Calculated properties

1. PbAg2SnS4 [I222], I222 polymorph 1 as the starting model: M05-2X calculated band gap 3.8 eV
2. Cd2HgS2Te [I-4m2]: Stillinger-Weber (force field) Hill-averaged shear modulus GH 25.38 GPa, isotropic Young's modulus in the Voigt–Reuss–Hill (VRH) scheme 65.94 GPa, elastic modulus C11 85.56 GPa, elastic modulus C12 32.90 GPa, elastic modulus C13 42.99 GPa, elastic modulus C33 83.82 GPa
3. C20Br14N4 [P-1], at 3 gigapascals: HSE06+D3 calculated smallest valence-to-conduction band gap at the same k-point 1.940 eV
4. ZrScZn4 [P6_3mc]: PET-OMAD-S (machine-learned potential) K0 95 GPa
5. pyrite-type SiN2, uniaxially strained by +1.2% along [001]: r2SCAN+rVV10 effective mass of electrons 0.63 m_0
6. ThZrTiO6 [Cm], +1.6% uniaxial strain along [100], other dimensions held: DFT-PBEsol calculated smallest valence-to-conduction band gap at the same k-point 3.372 eV
7. ScTe [P6_3/mmc], (10-10) biaxial strain, ε = -0.75%: SCAN+rVV10 average volume per atom 25 Å^3/atom; vs observed: unstrained ScTe (P63/mmc): volume 24.71 Å³/atom (293 K, diffraction)
8. Co4Pd5PtNi2 [P1], P1 order with 35% unlike pairs: DFT-HSE06 calculated band gap 0.0 eV
9. CdZn4S3Se2 [I-4m2]: PET-MAD-S 1.6 (machine-learned potential) average volume per atom 22 Å^3/atom
10. Pd3Co3Ni [I4mm]: DFT-r2SCAN average volume per atom 13 Å^3/atom
11. Ta5W4Mo [P4/mmm], uniaxially strained by -1.5% along [110]: DFT-HSE06 average volume per atom 17 Å^3/atom
12. Rb2PbHfSe4 [P-1], ordered, space group P2/m: MVS calculated band gap 0.9 eV
13. TiCrSb [Pnma]: DFT-r2SCAN (remark: doubtful) average volume per atom 18 Å^3/atom
14. Na2GeN2 [C2/m]: DFT (LDA) (remark: doubtful) hole eff. mass (directional harmonic avg.) 1.775 m_0
15. RbRhS2 [R-3m]: DFT-r2SCAN calculated band gap 1.3 eV
16. Ti3Si4C7 [R3m], (0001) biaxial strain, ε = +1.6%: DFT-PBEsol (remark: doubtful) effective mass of electrons 0.83 m_0
17. CdHgSe2 [P4/mmm], at 1 gigapascals: TM average DOS within approximately ±0.4 eV of the Fermi level 0.388 states/eV per atom
18. Zr2NiRu [Pmc21]: mBEEF average DOS within approximately ±0.2 eV of the Fermi level 0.527 states/eV per atom
19. NiCuAl [Imma], at 4.5 GPa: DFT-r2SCAN distance from nickel to the furthest atom in its first coordination sphere 2.393 Å, volume change -2.526 %
20. Mn3Ag4In [I4/mmm]: DFT-PBEsol (remark: not the ground state) net spin moment 1.5 Bohr magnetons per atom
21. NbW2AgAl5 [C2], +1% biaxial strain in the (100) plane: DFT-r2SCAN distance from silver to the furthest atom in its first coordination sphere 3.047 Å, strain perpendicular to the (100) plane -1.048 %
22. TaNbMn [Imma]: DFT-PBEsol crystal density 11.75 g cm⁻³, nearest-neighbor distance averaged over all atoms 2.622 Å, a-axis lattice constant 5.127 Å, length of lattice vector b 5.260 Å, lattice parameter c 6.891 Å, mean Nb-site bond distance (CN = 6) 2.555 Å
23. Ge2N2O [Cmc21]: BLYP calculated smallest valence-to-conduction band gap at the same k-point 3.066 eV
24. NbCo4Al [F-43m]: DFT-HSE06 lowest Γ-point phonon frequency excluding acoustic modes (imaginary reported as negative) -35.59 1/cm
25. TaTi2O6 [P312]: SevenNet-l3i5 (machine-learned potential) Hill-averaged shear modulus GH 87.77 GPa, isotropic Young's modulus in the Voigt–Reuss–Hill (VRH) scheme 226.0 GPa, elastic modulus C11 317.8 GPa, elastic modulus C12 130.9 GPa, elastic modulus C13 121.5 GPa, elastic modulus C33 233.0 GPa
26. BS [P-3m1]: rev-vdW-DF2 average volume per atom 14 Å^3/atom
27. RhCu7 [P-6m2]: GFN1-xTB (tight binding) (remark: without LO-TO splitting) ω_max(Γ) 226 1/cm
28. CB4Cl6O [R3m], at 1.5 gigapascals: HSE06+D3 volume change -13.57 %
29. Cu5AgP [P4/mmm]: DFT-r2SCAN crystal density 8.193 g cm⁻³, nearest-neighbor distance averaged over all atoms 2.416 Å, a-axis lattice constant 3.878 Å, lattice parameter c 6.154 Å, average distance from the Cu site to the atoms in its nearest-neighbour shell 2.535 Å
30. La4Y4SnGe3C2 [Amm2]: DFT-PBEsol average DOS within approximately ±0.4 eV of the Fermi level 0.307 states/eV per atom
31. NdPd2Sn2 [I4/mmm], uniaxially strained by -3% along [100]: DFT-HSE06 (remark: doubtful) average DOS within approximately ±0.2 eV of the Fermi level 0.451 states/eV per atom, spin polarisation of the electronic states near the Fermi level -5.41 %
32. epsilon-Bi2O3, (001) biaxial strain, ε = -2.4%: HSE12 calculated band gap 3.4 eV; vs observed: unstrained Bi2O3 (phase not stated): band gap 2.8 eV (300 K, direct)